Relaxed structures from a DFT study of interstitial K in BP (F-43m)

They can include metastable forms and reference structures, such as a clean host or a free molecule. Learned potentials proposed many of the starting structures, and made any amorphous part.

A periodic cell (B64KP64, charge -1), relaxed in r2SCAN with forces of up to 0.11 eV/Å left:
129
Lattice="-9.0723 0 9.0723 0 9.0723 9.0723 -9.0723 9.0723 0" pbc="T T T"
B -9.065 9.062 0.008
B -2.244 2.24 0.063
B -4.55 4.513 0.075
B -6.833 6.832 0.095
B -4.523 2.239 2.303
B -6.811 4.535 2.312
B -2.261 4.531 2.297
B -4.538 6.815 2.304
B -9.006 6.852 2.29
P -3.396 3.393 3.427
P -5.674 5.682 3.434
P -7.898 7.989 3.406
P -10.194 10.209 3.398
B -6.778 2.231 4.547
B -8.977 9.178 4.502
B -11.323 11.324 4.546
B -9.017 4.507 4.587
B -4.533 4.532 4.553
B -6.805 6.821 4.557
B -2.269 6.812 4.553
B -9.064 13.61 4.554
K -11.576 6.972 5.548
P -5.668 3.393 5.678
P -7.935 5.667 5.692
P -3.403 5.676 5.683
P -5.668 7.961 5.683
P -12.446 10.159 5.659
P -7.868 10.307 5.719
P -10.199 12.477 5.685
P -9.668 8.493 6.128
B -6.811 4.541 6.799
B -4.545 6.815 6.804
B -6.787 9.084 6.833
B -13.601 11.303 6.782
B -11.34 13.607 6.806
B -9.067 15.88 6.813
B -9.036 6.808 6.854
B -11.314 9.17 6.92
B -4.535 11.291 6.919
B -9.076 11.377 6.857
B -6.88 13.622 6.944
P -7.954 3.411 7.923
P -10.262 5.674 7.925
P -5.716 5.689 7.905
P -3.412 7.955 7.938
P -14.746 10.198 7.932
P -12.485 12.465 7.92
P -10.208 14.749 7.943
P -12.502 7.917 7.977
P -7.942 7.954 7.969
P -5.682 10.196 7.989
P -10.219 10.291 8.036
P -7.987 12.492 8.019
B -4.609 4.523 8.962
B -6.826 2.262 9.058
B -9.093 4.54 9.058
B -11.358 6.795 9.102
B -6.831 6.822 9.059
B -2.286 6.798 9.053
B -13.618 9.075 9.087
B -9.081 9.093 9.116
B -4.545 9.081 9.081
B -6.823 11.343 9.118
B -11.342 11.422 9.148
B -9.086 13.645 9.12
P -5.748 7.99 10.134
P -12.602 14.727 10.052
P -10.19 3.409 10.232
P -7.949 5.684 10.193
P -10.217 7.948 10.225
P -17.006 10.212 10.219
P -12.477 10.228 10.218
P -3.391 10.194 10.226
P -14.764 12.474 10.171
P -10.188 16.988 10.205
P -12.483 5.669 10.251
P -14.741 7.973 10.259
P -7.974 10.238 10.253
P -5.682 12.458 10.269
P -10.238 12.598 10.263
P -7.95 14.761 10.258
B -4.666 6.849 11.128
B -11.547 13.658 11.198
B -6.799 4.542 11.32
B -9.08 6.801 11.347
B -6.824 9.081 11.349
B -13.647 11.33 11.327
B -11.318 18.13 11.306
B -15.849 9.128 11.387
B -11.35 9.082 11.354
B -18.12 11.354 11.362
B -9.105 11.394 11.37
P -12.48 16.884 12.204
P -12.483 12.45 12.366
P -14.706 14.8 12.369
B -11.662 14.908 12.409
P -10.204 5.677 12.497
P -7.94 7.928 12.481
P -12.476 7.959 12.499
P -5.634 10.146 12.499
P -10.217 10.222 12.485
P -14.73 10.26 12.509
P -16.973 12.506 12.499
P -7.93 12.456 12.514
P -9.864 15.085 12.835
B -13.019 14.127 13.14
B -13.611 9.098 13.629
B -9.076 9.071 13.611
B -11.364 11.363 13.587
B -15.861 15.843 13.598
B -13.535 18.008 13.575
B -15.761 11.474 13.656
P -7.94 10.2 14.749
P -10.238 12.483 14.73
P -14.741 16.954 14.745
P -10.206 7.949 14.756
P -12.487 10.236 14.76
P -17.004 14.733 14.765
P -14.728 12.521 15.012
P -13.132 14.097 15.007
B -11.345 9.088 15.882
B -9.094 11.343 15.872
B -11.447 13.509 15.916
B -15.868 18.124 15.874
B -13.753 15.76 15.959
P -10.203 10.206 17.029
P -17.002 17.008 17.029
P -12.472 12.402 17.128
P -14.834 14.739 17.163

A periodic cell (B64KP64, net moment 1 μB), relaxed in r2SCAN with forces of up to 0.18 eV/Å left:
129
Lattice="-9.0723 0 9.0723 0 9.0723 9.0723 -9.0723 9.0723 0" pbc="T T T"
B -2.242 2.242 0.067
B -4.551 4.518 0.067
B -6.829 6.832 0.072
B -2.249 0.014 2.259
B -4.53 2.254 2.302
B -6.816 4.539 2.303
B -2.257 4.535 2.292
B -9.054 6.823 2.259
B -4.536 6.813 2.294
P -3.396 3.402 3.422
P -5.673 5.679 3.423
P -7.916 7.964 3.396
P -10.186 10.231 3.398
B -6.808 2.261 4.547
B -4.532 4.54 4.55
B -6.803 6.824 4.547
B -2.262 6.81 4.547
B -8.958 9.187 4.479
B -11.322 11.34 4.546
K -11.403 6.787 5.595
P -5.67 3.404 5.671
P -7.954 5.694 5.67
P -3.395 5.677 5.68
P -5.66 7.956 5.679
P -12.455 10.192 5.667
P -7.841 10.305 5.692
P -10.191 12.483 5.679
P -9.669 8.481 6.075
B -6.813 4.545 6.795
B -4.531 6.812 6.804
B -6.774 9.083 6.824
B -13.6 11.329 6.793
B -9.063 11.365 6.827
B -11.331 13.61 6.804
B -9.011 6.825 6.862
B -11.318 9.14 6.866
B -4.525 11.283 6.916
B -6.862 13.617 6.919
P -7.942 3.409 7.929
P -10.243 5.661 7.937
P -5.676 5.685 7.927
P -12.489 7.903 7.941
P -3.402 7.949 7.941
P -14.74 10.206 7.93
P -12.467 12.47 7.924
P -10.199 14.744 7.94
P -7.907 7.944 7.97
P -10.206 10.243 7.979
P -5.668 10.19 7.985
P -7.96 12.477 7.985
B -4.54 4.529 9.032
B -6.801 2.272 9.065
B -9.08 4.536 9.063
B -11.352 6.791 9.091
B -6.801 6.816 9.066
B -2.26 6.809 9.061
B -18.136 9.079 9.085
B -13.611 9.064 9.064
B -9.069 9.075 9.094
B -4.531 9.081 9.081
B -11.335 11.347 9.072
B -6.81 11.334 9.106
B -9.063 13.614 9.079
P -5.723 7.988 10.136
P -10.163 12.435 10.139
P -10.185 3.412 10.232
P -12.478 5.669 10.242
P -7.937 5.686 10.192
P -10.207 7.94 10.211
P -14.734 7.964 10.237
P -16.997 10.222 10.216
P -12.463 10.21 10.194
P -7.944 10.208 10.238
P -3.393 10.206 10.232
P -14.735 12.484 10.184
P -12.477 14.75 10.166
P -7.94 14.753 10.233
P -10.204 17.013 10.203
P -5.684 12.461 10.259
B -4.644 6.878 11.177
B -11.273 13.521 11.185
B -6.792 4.549 11.318
B -9.073 6.802 11.34
B -11.343 9.071 11.341
B -6.808 9.073 11.347
B -9.074 11.341 11.348
B -13.595 11.352 11.318
B -15.851 9.111 11.363
B -18.109 11.364 11.36
P -10.161 14.664 12.321
P -12.554 17.044 12.308
P -12.398 12.484 12.372
P -14.739 14.818 12.371
P -10.196 5.679 12.49
P -7.94 7.934 12.476
P -12.469 7.952 12.489
P -10.212 10.207 12.476
P -5.668 10.19 12.5
P -14.703 10.26 12.496
P -16.965 12.513 12.494
P -7.954 12.476 12.501
B -11.923 15.274 12.479
B -13.046 14.165 13.102
B -13.6 9.089 13.622
B -9.074 9.07 13.61
B -11.354 11.345 13.599
B -15.739 11.478 13.634
B -18.129 13.615 13.621
B -9.108 13.617 13.625
B -15.871 15.86 13.598
B -13.594 18.103 13.621
P -7.945 10.203 14.748
P -10.248 12.468 14.749
P -14.754 16.974 14.747
P -10.202 7.945 14.753
P -12.48 10.221 14.762
P -17 14.739 14.761
P -14.714 12.508 14.997
P -13.136 14.086 14.973
B -11.336 9.08 15.886
B -9.083 11.343 15.881
B -11.452 13.485 15.927
B -13.742 15.761 15.927
B -18.136 15.88 15.885
B -15.874 18.134 15.881
P -10.203 10.209 17.03
P -17.009 17.015 17.029
P -12.476 12.395 17.133
P -14.826 14.74 17.137

A periodic cell (B64KP64, charge +1), relaxed in r2SCAN with forces of up to 0.16 eV/Å left:
129
Lattice="-9.0723 0 9.0723 0 9.0723 9.0723 -9.0723 9.0723 0" pbc="T T T"
B -2.233 2.243 0.074
B -4.555 4.518 0.071
B -6.83 6.841 0.075
B -2.235 0.02 2.251
B -4.528 2.253 2.304
B -6.816 4.546 2.304
B -2.261 4.538 2.292
B -9.047 6.843 2.257
B -4.536 6.816 2.292
P -3.393 3.399 3.423
P -5.671 5.68 3.423
P -7.911 7.971 3.406
P -10.178 10.231 3.401
B -4.533 4.539 4.545
B -6.806 6.822 4.547
B -8.952 9.197 4.486
B -11.322 11.34 4.545
B -6.801 2.261 4.55
K -11.401 6.801 5.567
P -5.668 3.402 5.673
P -7.957 5.691 5.669
P -3.398 5.676 5.673
P -5.665 7.955 5.677
P -12.448 10.187 5.67
P -7.836 10.313 5.689
P -10.192 12.484 5.676
P -9.665 8.48 6.085
B -9.079 2.272 6.807
B -6.816 4.541 6.791
B -2.261 4.544 6.799
B -4.533 6.814 6.8
B -15.87 9.065 6.806
B -6.781 9.084 6.825
B -13.603 11.329 6.791
B -9.061 11.373 6.826
B -9.017 6.818 6.861
B -11.321 9.139 6.872
B -4.524 11.28 6.926
B -6.869 13.625 6.928
P -7.943 3.409 7.929
P -10.254 5.658 7.936
P -5.68 5.68 7.921
P -12.491 7.901 7.947
P -3.399 7.952 7.928
P -14.737 10.203 7.929
P -12.464 12.468 7.921
P -10.194 14.749 7.929
P -7.912 7.941 7.972
P -10.199 10.246 7.979
P -5.673 10.184 7.988
P -7.963 12.478 7.993
B -4.551 4.522 9.028
B -2.248 6.828 9.046
B -6.801 2.273 9.057
B -9.084 4.536 9.058
B -11.354 6.793 9.091
B -6.8 6.814 9.065
B -18.126 9.09 9.077
B -13.61 9.069 9.064
B -9.07 9.078 9.096
B -4.522 9.083 9.075
B -6.812 11.336 9.11
B -11.331 11.358 9.074
B -9.066 13.63 9.08
P -5.71 7.982 10.129
P -10.174 12.461 10.142
P -12.481 14.757 10.119
P -10.181 3.414 10.239
P -12.478 5.668 10.241
P -7.943 5.685 10.187
P -10.209 7.937 10.211
P -14.733 7.967 10.239
P -16.992 10.226 10.214
P -12.459 10.209 10.192
P -7.946 10.206 10.237
P -3.391 10.205 10.23
P -14.741 12.477 10.185
P -7.939 14.757 10.233
P -10.189 17.027 10.194
P -5.686 12.458 10.264
B -4.627 6.873 11.177
B -11.288 13.55 11.206
B -6.795 4.552 11.31
B -9.074 6.804 11.339
B -11.343 9.073 11.34
B -6.803 9.069 11.348
B -13.598 11.35 11.313
B -9.083 11.351 11.349
B -15.852 9.117 11.364
B -18.103 11.367 11.363
P -10.137 14.678 12.327
P -12.541 17.041 12.293
P -12.411 12.475 12.38
P -14.738 14.815 12.372
P -10.197 5.676 12.487
P -12.47 7.95 12.489
P -7.941 7.932 12.474
P -10.214 10.206 12.475
P -5.662 10.181 12.498
P -14.703 10.258 12.497
P -16.959 12.519 12.495
P -7.95 12.472 12.497
B -11.936 15.228 12.487
B -13.072 14.143 13.119
B -11.333 6.812 13.617
B -13.601 9.09 13.623
B -9.071 9.075 13.608
B -11.356 11.344 13.599
B -15.737 11.485 13.634
B -18.128 13.619 13.621
B -9.112 13.61 13.629
B -15.873 15.861 13.598
B -13.586 18.085 13.627
P -10.2 7.948 14.748
P -7.939 10.202 14.748
P -12.482 10.22 14.763
P -10.25 12.461 14.751
P -16.999 14.738 14.762
P -14.753 16.963 14.751
P -14.72 12.502 15.017
P -13.142 14.08 14.992
B -11.331 9.088 15.882
B -11.457 13.478 15.927
B -13.744 15.76 15.935
B -18.132 15.889 15.881
P -10.199 10.213 17.027
P -17.003 17.018 17.026
P -12.475 12.391 17.146
P -14.829 14.742 17.148

A periodic cell (B27KP27, charge +1), relaxed in HSE06 with forces of up to 0.15 eV/Å left:
55
Lattice="-6.8043 0 6.8043 0 6.8043 6.8043 -6.8043 6.8043 0" pbc="T T T"
B -4.456 2.221 2.333
B -6.783 4.486 2.345
B -9.048 6.819 2.338
B -4.509 6.766 2.289
P -3.337 3.413 3.405
P -5.635 5.638 3.43
P -7.86 7.939 3.408
B -2.057 2.416 4.458
B -6.765 2.177 4.588
B -9.077 4.488 4.593
B -4.49 4.508 4.562
B -6.767 6.782 4.562
B -2.24 6.754 4.553
B -4.52 9.031 4.554
K -11.365 6.756 5.61
P -5.617 3.355 5.67
P -3.363 5.634 5.698
P -7.917 5.653 5.672
P -5.645 7.911 5.699
P -7.894 10.192 5.938
P -9.645 8.442 5.974
P -6.27 11.809 5.987
B -6.788 4.482 6.792
B -8.986 6.801 6.842
B -4.496 6.779 6.824
B -2.244 9.027 6.821
B -6.741 8.986 6.921
B -11.275 9.109 6.852
B -4.588 11.211 6.872
B -9.094 11.347 6.925
B -6.868 13.492 6.881
P -7.911 3.362 7.928
P -10.201 5.65 7.923
P -5.652 5.636 7.903
P -12.431 7.882 7.931
P -7.91 7.9 7.965
P -3.366 7.905 7.964
P -10.185 10.194 7.976
P -5.623 10.112 8.056
P -7.963 12.455 8.061
B -9.041 4.52 9.046
B -6.845 6.803 9.013
B -13.56 9.038 9.05
B -11.29 11.261 9.036
B -9.052 9.035 9.117
P -5.695 7.929 10.105
P -10.115 12.384 10.136
P -7.923 5.675 10.157
P -10.185 7.893 10.224
P -12.408 10.15 10.162
B -5.129 6.096 10.263
P -7.918 10.146 10.26
B -6.256 5.015 10.917
P -7.922 7.857 12.503
P -10.219 10.152 12.504

A periodic cell (B27KP27, net moment 1 μB), relaxed in HSE06 with forces of up to 0.23 eV/Å left:
55
Lattice="-6.8043 0 6.8043 0 6.8043 6.8043 -6.8043 6.8043 0" pbc="T T T"
B -4.464 2.215 2.339
B -6.783 4.483 2.344
B -9.043 6.806 2.344
B -4.506 6.766 2.285
P -3.335 3.409 3.4
P -5.633 5.636 3.428
P -7.86 7.939 3.402
B -2.057 2.414 4.458
B -2.235 6.748 4.548
B -4.522 9.035 4.548
B -6.752 2.173 4.58
B -9.07 4.503 4.595
B -4.487 4.504 4.56
B -6.768 6.783 4.56
K -11.365 6.734 5.644
P -5.621 3.35 5.662
P -7.919 5.647 5.666
P -3.366 5.632 5.699
P -5.643 7.908 5.699
P -7.892 10.193 5.937
P -9.65 8.437 5.967
P -6.269 11.807 5.974
B -6.788 4.487 6.757
B -8.987 6.8 6.835
B -4.513 6.762 6.829
B -2.251 9.015 6.824
B -11.276 9.106 6.843
B -6.745 8.981 6.921
B -4.592 11.2 6.874
B -9.098 11.339 6.927
B -6.871 13.485 6.879
P -7.908 3.363 7.91
P -10.197 5.644 7.923
P -5.675 5.613 7.905
P -12.433 7.883 7.927
P -7.914 7.894 7.967
P -3.378 7.886 7.975
P -10.197 10.192 7.982
P -5.624 10.104 8.058
P -7.965 12.45 8.06
B -9.033 4.517 9.044
B -6.842 6.795 8.996
B -13.559 9.044 9.046
B -11.303 11.277 9.018
B -9.052 9.037 9.113
P -7.909 5.676 10.147
P -5.693 7.908 10.11
P -12.403 10.161 10.148
P -10.109 12.37 10.143
P -10.182 7.894 10.225
B -5.081 6.12 10.279
P -7.918 10.143 10.261
B -6.223 5.04 10.906
P -7.919 7.857 12.499
P -10.214 10.153 12.501

A periodic cell (B27KP27, charge -1), relaxed in HSE06 with forces of up to 0.12 eV/Å left:
55
Lattice="-6.8043 0 6.8043 0 6.8043 6.8043 -6.8043 6.8043 0" pbc="T T T"
B -4.461 2.187 2.297
B -6.769 4.465 2.338
B -9.013 6.811 2.35
B -4.508 6.766 2.29
B -6.791 9.038 2.263
P -3.345 3.392 3.383
P -5.634 5.632 3.429
P -7.871 7.942 3.401
B -2.095 2.399 4.467
B -2.225 6.735 4.538
B -4.537 9.044 4.522
B -8.988 4.438 4.588
B -4.483 4.494 4.551
B -6.777 6.779 4.554
K -11.513 6.917 5.611
P -5.609 3.33 5.653
P -7.929 5.626 5.656
P -3.367 5.63 5.695
P -5.655 7.916 5.688
P -9.659 8.48 6.028
P -7.945 10.187 5.968
P -6.271 11.817 5.996
B -6.811 4.475 6.714
B -9.016 6.802 6.813
B -4.531 6.755 6.813
B -2.253 9.004 6.795
B -4.578 11.22 6.844
B -6.759 8.986 6.917
B -11.259 9.184 6.934
B -6.877 13.484 6.906
B -9.116 11.365 6.963
P -5.765 5.609 7.82
P -7.918 3.354 7.894
P -10.209 5.657 7.9
P -12.446 7.906 7.967
P -7.954 7.911 7.961
P -3.356 7.863 7.953
P -5.609 10.103 8.034
P -10.245 10.333 8.107
P -7.967 12.448 8.079
B -6.877 6.789 8.942
B -9.038 4.512 9.029
B -4.736 4.589 9.019
B -9.065 9.073 9.123
P -5.621 7.757 10.014
P -7.879 5.665 10.136
P -12.472 10.146 10.134
B -4.846 5.813 10.204
P -10.179 7.898 10.224
P -7.868 10.1 10.268
P -9.853 12.751 10.597
B -6.19 5.02 10.939
B -6.686 8.889 11.334
P -7.901 7.836 12.488
P -10.204 10.155 12.461

A periodic cell (B27KP27, charge -3), relaxed in HSE06 with forces of up to 0.11 eV/Å left:
55
Lattice="-6.8043 0 6.8043 0 6.8043 6.8043 -6.8043 6.8043 0" pbc="T T T"
B -2.251 2.256 0.043
B -4.554 4.547 0.043
B -6.804 6.803 0.015
B -2.251 0.034 2.271
B -4.529 2.269 2.28
B -0.04 2.259 2.265
B -6.765 4.545 2.265
B -2.276 4.534 2.28
B -4.554 6.77 2.27
P -3.402 3.402 3.397
P -5.667 5.674 3.403
P -7.942 7.934 3.403
B -4.533 4.537 4.546
B -6.804 6.804 4.549
B -9.076 9.07 4.545
B -4.549 0.029 4.556
B -6.771 2.251 4.564
B -0.034 4.552 4.564
B -2.255 6.775 4.556
B -8.952 4.624 4.651
B -4.651 8.982 4.655
P -5.673 3.403 5.664
P -7.902 5.706 5.713
P -3.399 5.672 5.662
P -10.21 7.935 5.662
P -5.706 7.902 5.713
P -7.936 10.204 5.664
B -4.552 2.255 6.773
B -6.808 4.536 6.818
B -2.252 4.549 6.773
B -9.082 6.803 6.82
B -4.527 6.803 6.82
B -6.801 9.072 6.818
P -10.206 10.206 7.759
P -7.944 3.401 7.936
P -10.216 5.667 7.937
P -5.714 5.714 7.89
P -12.476 7.943 7.933
P -7.896 7.894 7.89
P -3.394 7.941 7.936
P -5.665 10.206 7.936
P -7.938 12.469 7.933
B -4.675 4.622 8.98
B -8.939 8.985 8.978
B -6.804 6.805 9.091
P -7.938 5.672 10.202
P -10.222 7.779 10.205
P -5.671 7.936 10.202
P -12.644 10.216 10.187
K -10.207 10.207 10.198
P -7.77 10.198 10.189
P -10.19 12.634 10.207
P -7.935 7.943 12.468
P -12.477 12.469 12.468
P -10.207 10.204 12.626

A periodic cell (B27KP27, charge -2, net moment 1 μB), relaxed in HSE06 with forces of up to 0.13 eV/Å left:
55
Lattice="-6.8043 0 6.8043 0 6.8043 6.8043 -6.8043 6.8043 0" pbc="T T T"
B -2.25 2.255 0.046
B -4.548 4.543 0.038
B -6.798 6.803 0.012
B -2.248 0.037 2.271
B -4.53 2.27 2.275
B -0.039 2.259 2.263
B -6.765 4.545 2.268
B -2.274 4.532 2.278
B -4.553 6.765 2.267
P -3.399 3.402 3.399
P -5.668 5.673 3.402
P -7.939 7.936 3.401
B -4.535 4.535 4.542
B -9.074 9.07 4.544
B -4.547 0.029 4.554
B -6.769 2.256 4.558
B -0.033 4.552 4.56
B -6.802 6.807 4.55
B -2.254 6.772 4.558
B -4.665 8.966 4.63
B -8.962 4.638 4.67
P -5.669 3.403 5.663
P -7.901 5.712 5.719
P -3.399 5.668 5.662
P -10.207 7.939 5.661
P -5.712 7.9 5.712
P -7.939 10.207 5.663
B -4.55 2.254 6.772
B -6.805 4.538 6.814
B -2.255 4.546 6.776
B -9.082 6.806 6.82
B -4.529 6.804 6.816
B -6.803 9.076 6.817
P -10.203 10.204 7.769
P -7.944 3.398 7.937
P -10.212 5.665 7.937
P -5.719 5.715 7.886
P -12.475 7.942 7.934
P -7.9 7.895 7.892
P -3.393 7.94 7.938
P -5.666 10.207 7.934
P -7.94 12.468 7.94
B -4.682 4.626 8.977
B -8.953 8.967 8.991
B -6.803 6.807 9.087
P -7.941 5.669 10.203
P -10.214 7.775 10.203
P -5.666 7.939 10.2
P -12.649 10.209 10.187
K -10.22 10.218 10.204
P -7.787 10.201 10.199
P -10.179 12.638 10.213
P -7.938 7.941 12.469
P -12.473 12.465 12.464
P -10.179 10.218 12.622

A periodic cell (B27KP27, charge +1), relaxed in DD-RSH-CAM with forces of up to 0.15 eV/Å left:
55
Lattice="-6.8043 0 6.8043 0 6.8043 6.8043 -6.8043 6.8043 0" pbc="T T T"
B -4.456 2.222 2.333
B -6.782 4.487 2.344
B -9.048 6.819 2.337
B -4.509 6.766 2.289
P -3.338 3.414 3.404
P -5.635 5.638 3.429
P -7.86 7.937 3.407
B -2.059 2.414 4.456
B -6.766 2.178 4.589
B -9.077 4.488 4.593
B -4.49 4.508 4.562
B -6.767 6.781 4.562
B -2.24 6.754 4.553
B -4.52 9.03 4.555
K -11.364 6.757 5.61
P -5.618 3.356 5.67
P -3.363 5.634 5.698
P -7.917 5.653 5.672
P -5.645 7.911 5.699
P -7.892 10.194 5.936
P -9.644 8.443 5.976
P -6.271 11.808 5.989
B -6.789 4.481 6.792
B -8.987 6.799 6.842
B -4.496 6.779 6.825
B -2.243 9.027 6.822
B -6.74 8.986 6.921
B -11.277 9.109 6.852
B -4.587 11.212 6.872
B -9.094 11.347 6.925
B -6.867 13.494 6.881
P -7.912 3.361 7.928
P -5.652 5.635 7.903
P -10.201 5.65 7.923
P -12.431 7.883 7.93
P -7.91 7.901 7.964
P -3.366 7.905 7.963
P -10.185 10.193 7.975
P -5.622 10.113 8.054
P -7.963 12.455 8.06
B -9.042 4.52 9.046
B -6.845 6.803 9.014
B -13.56 9.037 9.05
B -11.29 11.26 9.036
B -9.052 9.035 9.117
P -5.694 7.931 10.106
P -10.114 12.385 10.137
P -7.924 5.674 10.158
P -10.185 7.893 10.224
P -12.409 10.149 10.163
B -5.13 6.095 10.264
P -7.917 10.147 10.259
B -6.257 5.014 10.918
P -7.921 7.857 12.503
P -10.219 10.152 12.503

A periodic cell (B27KP27, net moment 1 μB), relaxed in DD-RSH-CAM with forces of up to 0.23 eV/Å left:
55
Lattice="-6.8043 0 6.8043 0 6.8043 6.8043 -6.8043 6.8043 0" pbc="T T T"
B -4.464 2.215 2.339
B -6.782 4.483 2.343
B -9.043 6.806 2.343
B -4.506 6.766 2.286
P -3.337 3.409 3.4
P -5.633 5.637 3.428
P -7.859 7.938 3.402
B -2.058 2.413 4.456
B -2.236 6.749 4.55
B -4.521 9.034 4.549
B -6.753 2.174 4.581
B -9.069 4.502 4.596
B -4.487 4.504 4.561
B -6.768 6.782 4.56
K -11.364 6.734 5.642
P -5.621 3.35 5.662
P -7.919 5.647 5.665
P -3.366 5.632 5.699
P -5.643 7.907 5.699
P -7.891 10.195 5.934
P -9.649 8.439 5.969
P -6.27 11.805 5.976
B -6.79 4.486 6.759
B -8.988 6.799 6.834
B -4.513 6.762 6.83
B -2.251 9.015 6.825
B -11.277 9.106 6.843
B -6.745 8.982 6.921
B -4.591 11.202 6.874
B -9.098 11.339 6.926
B -6.869 13.487 6.879
P -7.909 3.363 7.91
P -10.196 5.645 7.923
P -5.675 5.613 7.905
P -12.433 7.884 7.927
P -7.914 7.894 7.966
P -3.378 7.886 7.974
P -10.196 10.192 7.981
P -5.624 10.105 8.057
P -7.963 12.451 8.059
B -9.033 4.516 9.044
B -6.844 6.795 8.997
B -13.559 9.044 9.046
B -11.303 11.275 9.018
B -9.052 9.038 9.113
P -7.912 5.675 10.148
P -5.693 7.91 10.111
P -12.404 10.159 10.15
P -10.107 12.37 10.143
P -10.182 7.894 10.225
B -5.082 6.118 10.276
P -7.918 10.143 10.26
B -6.224 5.039 10.906
P -7.918 7.857 12.5
P -10.213 10.152 12.502

A periodic cell (B27KP27, charge -1), relaxed in DD-RSH-CAM with forces of up to 0.19 eV/Å left:
55
Lattice="-6.8043 0 6.8043 0 6.8043 6.8043 -6.8043 6.8043 0" pbc="T T T"
B -4.46 2.186 2.312
B -4.508 6.773 2.295
B -6.772 4.479 2.352
B -9.009 6.818 2.358
P -3.348 3.401 3.392
P -5.636 5.644 3.434
P -7.87 7.949 3.41
B -2.094 2.411 4.474
B -2.225 6.743 4.545
B -4.532 9.055 4.526
B -9.004 4.456 4.636
B -4.489 4.505 4.558
B -6.777 6.791 4.563
K -11.375 6.809 5.597
P -5.618 3.341 5.651
P -7.941 5.647 5.661
P -3.368 5.638 5.697
P -5.653 7.932 5.688
P -9.656 8.506 6.045
P -7.931 10.205 5.965
P -6.263 11.814 6
B -6.814 4.49 6.71
B -9.008 6.818 6.832
B -4.54 6.76 6.809
B -2.249 8.996 6.813
B -6.758 8.995 6.924
B -11.283 9.178 6.915
B -4.576 11.216 6.867
B -6.842 13.493 6.889
B -9.112 11.378 6.966
P -5.77 5.619 7.821
P -7.916 3.358 7.892
P -10.2 5.661 7.919
P -12.431 7.901 7.939
P -7.948 7.925 7.975
P -3.363 7.86 7.959
P -5.616 10.106 8.05
P -10.241 10.327 8.092
P -7.947 12.463 8.074
B -9.037 4.511 9.034
B -4.715 4.593 9.021
B -6.883 6.792 8.955
B -13.587 9.037 9.051
B -9.069 9.09 9.138
P -5.633 7.773 10.037
P -7.892 5.662 10.141
P -12.471 10.144 10.131
B -4.936 5.886 10.217
P -10.178 7.904 10.228
P -7.872 10.111 10.283
P -9.924 12.424 10.278
B -6.206 5.013 10.937
B -6.689 8.9 11.351
P -7.898 7.84 12.496
P -10.202 10.148 12.494

A periodic cell (B27KP27, charge -3), relaxed in DD-RSH-CAM with forces of up to 0.11 eV/Å left:
55
Lattice="-6.8043 0 6.8043 0 6.8043 6.8043 -6.8043 6.8043 0" pbc="T T T"
B -2.251 2.256 0.043
B -4.554 4.547 0.043
B -6.804 6.803 0.015
B -2.251 0.034 2.271
B -4.529 2.269 2.28
B -0.04 2.259 2.265
B -6.765 4.545 2.265
B -2.276 4.534 2.28
B -4.554 6.77 2.27
P -3.402 3.402 3.397
P -5.667 5.674 3.403
P -7.942 7.934 3.403
B -4.533 4.537 4.546
B -6.804 6.804 4.549
B -9.076 9.07 4.545
B -4.549 0.029 4.556
B -6.771 2.251 4.564
B -0.034 4.552 4.564
B -2.255 6.775 4.556
B -8.952 4.624 4.651
B -4.651 8.982 4.655
P -5.673 3.403 5.664
P -7.902 5.706 5.713
P -3.399 5.672 5.662
P -10.21 7.935 5.662
P -5.706 7.902 5.713
P -7.936 10.204 5.664
B -4.552 2.255 6.773
B -6.808 4.536 6.818
B -2.252 4.549 6.773
B -9.082 6.803 6.82
B -4.527 6.803 6.82
B -6.801 9.072 6.818
P -10.206 10.206 7.759
P -7.944 3.401 7.936
P -10.216 5.667 7.937
P -5.714 5.714 7.89
P -12.476 7.943 7.933
P -7.896 7.894 7.89
P -3.394 7.941 7.936
P -5.665 10.206 7.936
P -7.938 12.469 7.933
B -4.675 4.622 8.98
B -8.939 8.985 8.978
B -6.804 6.805 9.091
P -7.938 5.672 10.202
P -10.222 7.779 10.205
P -5.671 7.936 10.202
P -12.644 10.216 10.187
K -10.207 10.207 10.198
P -7.77 10.198 10.189
P -10.19 12.634 10.207
P -7.935 7.943 12.468
P -12.477 12.469 12.468
P -10.207 10.204 12.626

A periodic cell (B27KP27, charge -2, net moment 1 μB), relaxed in DD-RSH-CAM with forces of up to 0.16 eV/Å left:
55
Lattice="-6.8043 0 6.8043 0 6.8043 6.8043 -6.8043 6.8043 0" pbc="T T T"
B -2.25 2.255 0.047
B -4.549 4.544 0.04
B -6.799 6.804 0.014
B -2.249 0.038 2.272
B -4.53 2.27 2.277
B -0.038 2.26 2.264
B -6.766 4.544 2.269
B -2.273 4.532 2.28
B -4.553 6.765 2.268
P -3.399 3.402 3.399
P -5.669 5.672 3.402
P -7.939 7.937 3.401
B -4.535 4.534 4.543
B -9.074 9.071 4.545
B -4.549 0.031 4.556
B -6.769 2.255 4.559
B -0.033 4.553 4.561
B -6.802 6.806 4.55
B -2.253 6.771 4.56
B -4.663 8.965 4.633
B -8.964 4.637 4.669
P -5.669 3.403 5.662
P -7.901 5.711 5.719
P -3.399 5.668 5.662
P -10.207 7.94 5.661
P -5.713 7.899 5.712
P -7.939 10.207 5.662
B -4.55 2.254 6.772
B -6.806 4.536 6.815
B -2.254 4.546 6.777
B -9.083 6.805 6.82
B -4.528 6.804 6.816
B -6.802 9.077 6.817
P -10.202 10.204 7.767
P -7.944 3.398 7.937
P -10.212 5.665 7.938
P -5.72 5.717 7.883
P -12.474 7.942 7.934
P -7.898 7.893 7.888
P -3.394 7.941 7.938
P -5.665 10.206 7.934
P -7.94 12.468 7.94
B -4.681 4.63 8.975
B -8.952 8.963 8.988
B -6.803 6.807 9.088
P -7.941 5.668 10.202
P -10.21 7.775 10.201
P -5.666 7.939 10.199
P -12.646 10.212 10.187
K -10.219 10.217 10.201
P -7.787 10.198 10.198
P -10.185 12.639 10.211
P -7.938 7.941 12.47
P -12.473 12.466 12.464
P -10.182 10.217 12.623
